Calculated properties

Q: What does TM give for A15 AuTa3?
A: The cell volume per atom is 17.5 Å^3/atom.
When AuTa3 (Pm-3n) is measured, the volume is 17.78 Å³/atom (diffraction).

Q: What does PBEsol give for Mg3O4Zn in Cmmm, No. 65?
A: The cell volume per atom is 9.4 Å^3/atom.

Task: estimate the r2SCAN result for wolframite-type InNbO4.
Answer: cell volume per atom 12.1 Å^3/atom
When it is measured, the volume is 11.96 Å³/atom (diffraction).

Q: What does sX-LDA give for TeTi in I41md, No. 109?
A: The cell volume per atom is 19.9 Å^3/atom.
Measurements on TeTi (P63/mmc) find a volume of 20.34 Å³/atom (diffraction).

Q: What does PBEsol give for AlCaPdSi2 in I-4m2, No. 119?
A: The cell volume per atom is 17.2 Å^3/atom.

Task: estimate the r2SCAN result for As3CoNi3Pd2 in Amm2, No. 38.
Answer: cell volume per atom 13.1 Å^3/atom

Q: What does PET-OMAD-S (machine-learned potential) give for LaScNi2Sn2 in P-3m1 (at 1 GPa)?
A: The cell volume per atom is 20.1 Å^3/atom.

Task: estimate the PBEsol result for Cd2O5Zn3 in Cm, No. 8 (-1.2% uniaxial strain along [100]).
Answer: cell volume per atom 13.2 Å^3/atom

Task: estimate the MACE-MPA-0 (machine-learned potential) result for GeSi3Sn2 in P3m1, No. 156 (-0.75% biaxial strain in the (0001) plane).
Answer: cell volume per atom 25.4 Å^3/atom

Q: What does PBEsol give for AgAuC2N2S2 in Pmn21?
A: The cell volume per atom is 19.9 Å^3/atom.

Task: estimate the optB88-vdW result for rutile GeO2.
Answer: cell volume per atom 9.6 Å^3/atom
Experimentally, it has a volume of 9.20 Å³/atom (diffraction).

Q: What does LDA give for BeMgSe2 in P-4m2, No. 115?
A: The cell volume per atom is 20.7 Å^3/atom.

Q: What does PBEsol give for P4Ru6Sc in P-6m2, No. 187?
A: The cell volume per atom is 13.4 Å^3/atom.

Q: What does N12 give for Ag2AlZn3 in R-3m, No. 166?
A: The cell volume per atom is 15.6 Å^3/atom.

Task: estimate the MACE-MPA-0+D3(BJ) (machine-learned potential) result for BiKO6Ti2 in P4mm, No. 99.
Answer: cell volume per atom 12.5 Å^3/atom

Task: estimate the r2SCAN+D3(BJ)-ATM result for Cl2I4K2Zr in C2/m, No. 12.
Answer: cell volume per atom 36.6 Å^3/atom

Q: What does PBEsol give for As2CaZn2 in P-3m1, No. 164 (-3% biaxial strain in the (0001) plane)?
A: The cell volume per atom is 19.5 Å^3/atom.
In experiments on unstrained As2CaZn2 (P-3m1), the volume is 21.03 Å³/atom (diffraction).

Q: What does PBEsol give for Hg2Mg2S5Zn in R3m, No. 160?
A: The cell volume per atom is 22.9 Å^3/atom.

Task: estimate the r2SCAN result for Be2SeTe in I-42d, No. 122.
Answer: cell volume per atom 19.8 Å^3/atom

Q: What does PBEsol give for AsB3N2 in I-4m2, No. 119?
A: The cell volume per atom is 8.1 Å^3/atom.

Task: estimate the PBEsol result for PtTa2 in I4/mcm, No. 140.
Answer: cell volume per atom 17.3 Å^3/atom

Q: What does HSE06 give for BAl3N2As2 in Cm?
A: The cell volume per atom is 13.9 Å^3/atom.

Q: What does r2SCAN give for B3 MgTe?
A: The cell volume per atom is 33.7 Å^3/atom.
As measured, MgTe (P63mc) has a volume of 33.00 Å³/atom (diffraction).

Task: estimate the PBEsol result for Bi2CaMg3N6 in P1, No. 1.
Answer: cell volume per atom 15.3 Å^3/atom